DFT results

With DFT (LDA), we obtain for PrOCl in P4/nmm, tetragonal an energy of formation of -3.3 eV per atom. In experiments on PrOCl (P4/nmm), the formation enthalpy is -1014 kJ/mol (powder, average of published experimental values).
Calculations on Ga6AsP2Sb3 in P31m, trigonal with PET-OMat-S (machine-learned potential) yield a longitudinal speed of sound in a polycrystal of 4.400 km/s, a transverse speed of sound in a polycrystal of 2.523 km/s and an elastic Debye temperature of 282.2 K.